DFT results

LiGe2BrCl2 (space group P-3m1) was studied in r²SCAN+D4, where its m*_DOS,e equals 0.29 m0, its minimum CB to CB+1 separation ΔE_min around the CBM equals 0.00 eV, its electron effective mass in the lightest direction equals 0.05 m0, its CB to CB+1 separation ΔE at the CBM k-point equals 0.00 eV, its hole density-of-states effective mass equals 1.59 m0 and its smallest separation ΔE_min to the next band for near-edge hole states equals 0.00 eV.
Within r²SCAN+rVV10, CuIn2Se3I (space group #1) is found to have a m*_DOS,e of 0.16 m0, an electron effective mass in the lightest direction of 0.14 m0, an effective electron mass mn* in the direction of largest mass of 0.22 m0, a CB to CB+1 separation ΔE at the CBM k-point of 1.30 eV, a hole density-of-states effective mass of 1.54 m0 and a mh* along the lightest direction of 0.36 m0.
Within r²SCAN+rVV10, PbSb2O4 (space group C2/m) is found to have a m*_DOS,e of 0.90 m0, an electron effective mass in the lightest direction of 0.47 m0, an effective electron mass mn* in the direction of largest mass of 0.64 m0, a CB to CB+1 separation ΔE at the CBM k-point of 0.53 eV, a hole density-of-states effective mass of 2.31 m0 and a mh* along the lightest direction of 0.89 m0.
SiAsCl (space group #58) was studied in r²SCAN+D4, where its m*_DOS,e equals 1.21 m0, its minimum CB to CB+1 separation ΔE_min around the CBM equals 0.00 eV, its electron effective mass in the lightest direction equals 0.13 m0, its effective electron mass mn* in the direction of largest mass equals 4.96 m0, its CB to CB+1 separation ΔE at the CBM k-point equals 0.05 eV and its hole density-of-states effective mass equals 1.10 m0.
Ge3Ir2Te3 (space group #148) was studied in r²SCAN+rVV10, where its m*_DOS,e equals 0.54 m0, its electron effective mass in the lightest direction equals 0.28 m0, its effective electron mass mn* in the direction of largest mass equals 0.41 m0, its CB to CB+1 separation ΔE at the CBM k-point equals 0.00 eV, its hole density-of-states effective mass equals 0.10 m0 and its mh* along the lightest direction equals 0.11 m0.
Within r2SCAN, RbCd3V3O11 (space group #14) is found to have a m*_DOS,e of 11.37 m0, an electron effective mass in the lightest direction of 9.52 m0, an effective electron mass mn* in the direction of largest mass of 41.53 m0, a CB to CB+1 separation ΔE at the CBM k-point of 0.00 eV, a hole density-of-states effective mass of 4.48 m0 and a mh* along the lightest direction of 2.50 m0.
Within r2SCAN, Ga3AlO6 (space group #146) is found to have a m*_DOS,e of 0.30 m0, an electron effective mass in the lightest direction of 0.30 m0, an effective electron mass mn* in the direction of largest mass of 0.31 m0, a CB to CB+1 separation ΔE at the CBM k-point of 3.51 eV, a hole density-of-states effective mass of 6.70 m0 and a mh* along the lightest direction of 2.00 m0.
SnGeO3 (space group #148) was studied in r²SCAN+rVV10, where its m*_DOS,e equals 3.61 m0, its electron effective mass in the lightest direction equals 0.69 m0, its effective electron mass mn* in the direction of largest mass equals 3.89 m0, its CB to CB+1 separation ΔE at the CBM k-point equals 1.52 eV, its hole density-of-states effective mass equals 0.53 m0 and its mh* along the lightest direction equals 0.38 m0.
Within r²SCAN+rVV10, CaGe3Te4 (space group #160) is found to have a m*_DOS,e of 0.48 m0, an electron effective mass in the lightest direction of 0.15 m0, an effective electron mass mn* in the direction of largest mass of 0.42 m0, a CB to CB+1 separation ΔE at the CBM k-point of 0.00 eV, a hole density-of-states effective mass of 2.84 m0 and a mh* along the lightest direction of 0.44 m0.
Within r²SCAN+rVV10, In3P2SCl (space group Pmn21) is found to have a m*_DOS,e of 0.19 m0, an electron effective mass in the lightest direction of 0.15 m0, an effective electron mass mn* in the direction of largest mass of 0.28 m0, a CB to CB+1 separation ΔE at the CBM k-point of 0.88 eV, a hole density-of-states effective mass of 0.85 m0 and a mh* along the lightest direction of 0.15 m0.
Within r2SCAN, AgBr (space group #164) is found to have a m*_DOS,e of 0.30 m0, an electron effective mass in the lightest direction of 0.25 m0, an effective electron mass mn* in the direction of largest mass of 0.35 m0, a CB to CB+1 separation ΔE at the CBM k-point of 2.96 eV, a hole density-of-states effective mass of 4.84 m0 and a mh* along the lightest direction of 1.31 m0. Measurements on AgBr (Fm-3m) find an electron mass of 0.289 m_e (polaron mass, cyclotron resonance) and a hole mass of 1.1 m_e (polaron mass, cyclotron resonance).
GeSiBr (space group #164) was studied in r2SCAN, where its m*_DOS,e equals 1.11 m0, its electron effective mass in the lightest direction equals 0.17 m0, its effective electron mass mn* in the direction of largest mass equals 15.25 m0, its CB to CB+1 separation ΔE at the CBM k-point equals 0.51 eV, its hole density-of-states effective mass equals 1.26 m0 and its mh* along the lightest direction equals 0.39 m0.
Within r²SCAN+rVV10, CuFeS2 (space group #122) is found to have a m*_DOS,e of 1.81 m0, an electron effective mass in the lightest direction of 1.33 m0, an effective electron mass mn* in the direction of largest mass of 1.78 m0, a CB to CB+1 separation ΔE at the CBM k-point of 0.28 eV, a hole density-of-states effective mass of 1.84 m0 and a mh* along the lightest direction of 0.79 m0.
Li2Zn2SiTe5 (space group #5) was studied in r2SCAN, where its m*_DOS,e equals 2.35 m0, its electron effective mass in the lightest direction equals 0.91 m0, its effective electron mass mn* in the direction of largest mass equals 1.87 m0, its CB to CB+1 separation ΔE at the CBM k-point equals 0.91 eV, its hole density-of-states effective mass equals 0.87 m0 and its mh* along the lightest direction equals 0.30 m0.
KLaSn2O6 (space group Pmn21) was studied in r2SCAN, where its m*_DOS,e equals 0.39 m0, its electron effective mass in the lightest direction equals 0.34 m0, its effective electron mass mn* in the direction of largest mass equals 0.43 m0, its CB to CB+1 separation ΔE at the CBM k-point equals 2.68 eV, its hole density-of-states effective mass equals 5.49 m0 and its mh* along the lightest direction equals 2.71 m0.
Within r²SCAN+rVV10, ullmannite-type IrSbS is found to have a m*_DOS,e of 6.58 m0, an electron effective mass in the lightest direction of 1.60 m0, an effective electron mass mn* in the direction of largest mass of 1.60 m0, a CB to CB+1 separation ΔE at the CBM k-point of 0.30 eV, a hole density-of-states effective mass of 2.81 m0 and a mh* along the lightest direction of 0.54 m0.
α-TeO2 (space group #92) was studied in r2SCAN, where its m*_DOS,e equals 2.67 m0, its electron effective mass in the lightest direction equals 0.99 m0, its effective electron mass mn* in the direction of largest mass equals 1.33 m0, its CB to CB+1 separation ΔE at the CBM k-point equals 1.17 eV, its hole density-of-states effective mass equals 6.85 m0 and its mh* along the lightest direction equals 2.29 m0.
Ag4I3Cl (space group #221) was studied in r²SCAN+rVV10, where its m*_DOS,e equals 0.31 m0, its electron effective mass in the lightest direction equals 0.31 m0, its effective electron mass mn* in the direction of largest mass equals 0.31 m0, its CB to CB+1 separation ΔE at the CBM k-point equals 0.73 eV, its hole density-of-states effective mass equals 1.39 m0 and its mh* along the lightest direction equals 0.45 m0.
NaCrSe2 (space group #166) was studied in r²SCAN+rVV10, where its m*_DOS,e equals 1.25 m0, its electron effective mass in the lightest direction equals 0.47 m0, its effective electron mass mn* in the direction of largest mass equals 0.74 m0, its CB to CB+1 separation ΔE at the CBM k-point equals 1.13 eV, its hole density-of-states effective mass equals 2.44 m0 and its mh* along the lightest direction equals 1.57 m0.
Within r²SCAN+D4, CuHgSeBr (space group #51) is found to have a m*_DOS,e of 0.35 m0, a minimum CB to CB+1 separation ΔE_min around the CBM of 0.70 eV, an electron effective mass in the lightest direction of 0.25 m0, an effective electron mass mn* in the direction of largest mass of 0.55 m0, a CB to CB+1 separation ΔE at the CBM k-point of 0.82 eV and a hole density-of-states effective mass of 2.77 m0.
Within r²SCAN+rVV10, CaMgTe2 (space group R-3m) is found to have a m*_DOS,e of 1.08 m0, an electron effective mass in the lightest direction of 0.25 m0, an effective electron mass mn* in the direction of largest mass of 0.54 m0, a CB to CB+1 separation ΔE at the CBM k-point of 0.12 eV, a hole density-of-states effective mass of 0.72 m0 and a mh* along the lightest direction of 0.31 m0.
AlSbO4 (space group Cmmm) was studied in r2SCAN, where its m*_DOS,e equals 0.32 m0, its electron effective mass in the lightest direction equals 0.28 m0, its effective electron mass mn* in the direction of largest mass equals 0.42 m0, its CB to CB+1 separation ΔE at the CBM k-point equals 3.69 eV, its hole density-of-states effective mass equals 1.36 m0 and its mh* along the lightest direction equals 1.05 m0.
Within r²SCAN+rVV10, GePS (space group C2) is found to have a m*_DOS,e of 1.46 m0, an electron effective mass in the lightest direction of 0.67 m0, an effective electron mass mn* in the direction of largest mass of 1.45 m0, a CB to CB+1 separation ΔE at the CBM k-point of 0.87 eV, a hole density-of-states effective mass of 4.48 m0 and a mh* along the lightest direction of 1.00 m0.
SrP2 (space group #14) was studied in r2SCAN, where its m*_DOS,e equals 0.65 m0, its electron effective mass in the lightest direction equals 0.30 m0, its effective electron mass mn* in the direction of largest mass equals 1.04 m0, its CB to CB+1 separation ΔE at the CBM k-point equals 0.28 eV, its hole density-of-states effective mass equals 1.43 m0 and its mh* along the lightest direction equals 0.55 m0.
Ca2GaSbO6 (space group #14) was studied in r2SCAN, where its m*_DOS,e equals 0.46 m0, its electron effective mass in the lightest direction equals 0.41 m0, its effective electron mass mn* in the direction of largest mass equals 0.52 m0, its CB to CB+1 separation ΔE at the CBM k-point equals 2.56 eV, its hole density-of-states effective mass equals 4.62 m0 and its mh* along the lightest direction equals 2.39 m0.
Within r²SCAN+D4, AlSiCN (space group P3m1) is found to have a m*_DOS,e of 1.02 m0, a minimum CB to CB+1 separation ΔE_min around the CBM of 0.83 eV, an electron effective mass in the lightest direction of 0.42 m0, an effective electron mass mn* in the direction of largest mass of 0.48 m0, a CB to CB+1 separation ΔE at the CBM k-point of 4.77 eV and a hole density-of-states effective mass of 2.23 m0.
NaMn2SbSe (space group #99) was studied in r2SCAN, where its m*_DOS,e equals 1.08 m0, its electron effective mass in the lightest direction equals 0.83 m0, its effective electron mass mn* in the direction of largest mass equals 2.31 m0, its CB to CB+1 separation ΔE at the CBM k-point equals 0.33 eV, its hole density-of-states effective mass equals 2.15 m0 and its mh* along the lightest direction equals 0.30 m0.
Within r²SCAN+rVV10, Hg2CdSe2I2 (space group P-4m2) is found to have a m*_DOS,e of 0.12 m0, an electron effective mass in the lightest direction of 0.12 m0, an effective electron mass mn* in the direction of largest mass of 0.15 m0, a CB to CB+1 separation ΔE at the CBM k-point of 1.93 eV, a hole density-of-states effective mass of 1.62 m0 and a mh* along the lightest direction of 0.74 m0.
Within r2SCAN, nordenskiöldine (CaSn(BO3)2) is found to have a m*_DOS,e of 0.73 m0, an electron effective mass in the lightest direction of 0.59 m0, an effective electron mass mn* in the direction of largest mass of 1.28 m0, a CB to CB+1 separation ΔE at the CBM k-point of 2.81 eV, a hole density-of-states effective mass of 9.81 m0 and a mh* along the lightest direction of 2.48 m0.
tetragonal SrTiO3 (space group #140) was studied in r2SCAN, where its m*_DOS,e equals 2.31 m0, its electron effective mass in the lightest direction equals 0.63 m0, its effective electron mass mn* in the direction of largest mass equals 0.75 m0, its CB to CB+1 separation ΔE at the CBM k-point equals 0.00 eV, its hole density-of-states effective mass equals 5.38 m0 and its mh* along the lightest direction equals 1.24 m0. When it is measured, the electron mass is 1.5 m_e (single crystal, quantum oscillations).
Within r²SCAN+rVV10, CdSb2O4 (space group #12) is found to have a m*_DOS,e of 1.98 m0, an electron effective mass in the lightest direction of 0.56 m0, an effective electron mass mn* in the direction of largest mass of 1.78 m0, a CB to CB+1 separation ΔE at the CBM k-point of 0.88 eV, a hole density-of-states effective mass of 1.83 m0 and a mh* along the lightest direction of 0.59 m0.
Within r²SCAN+rVV10, Li4InI5 (space group I4/m) is found to have a m*_DOS,e of 1.16 m0, an electron effective mass in the lightest direction of 0.17 m0, an effective electron mass mn* in the direction of largest mass of 0.85 m0, a CB to CB+1 separation ΔE at the CBM k-point of 0.35 eV, a hole density-of-states effective mass of 1.81 m0 and a mh* along the lightest direction of 0.14 m0.